How well do first-principles methods describe Mn3Sn (P63/mmc)?

C44. Calculations give 36.8 GPa with PBEsol, 33.4 GPa with rev-vdW-DF2, 42.3 GPa with HSEsol, 42.1 GPa with r²SCANh, 34.9 GPa with rVV10, 38.4 GPa with PBE+D3, 41 GPa with revPBE+D3, 37.7 GPa with HSE06, 41.9 GPa with r2SCAN, 25 GPa with vdW-DF2, 34.6 GPa with PBE, 30.9 GPa with LDA, 31 GPa with optB88-vdW and 43.6 GPa with BLYP. In the lab it is 52 GPa (hexagonal kagome, antiferromagnetic, single crystal, 300 K, resonant ultrasound spectroscopy).

Band gap. Calculations give 0.00 eV with PBE, 0.00 eV with r2SCAN and 0.00 eV with optB86b-vdW. In the lab it is 0 eV (a metal, no gap).

C66. Calculations give 42.6 GPa with HSEsol, 33.6 GPa with BLYP, 66.8 GPa with vdW-DF3-opt2, 61.5 GPa with optB88-vdW, 77.8 GPa with revPBE+D3, 55 GPa with RPBE, 38.1 GPa with HSE06, 85.3 GPa with LDA, 40.6 GPa with r2SCAN, 73.3 GPa with PBE+D3, 68.1 GPa with optB86b-vdW, 66.7 GPa with PBE, 87 GPa with PBEsol and 46.4 GPa with vdW-DF2. Experiment gives 50.8 GPa (hexagonal kagome, antiferromagnetic, single crystal, 300 K, resonant ultrasound spectroscopy).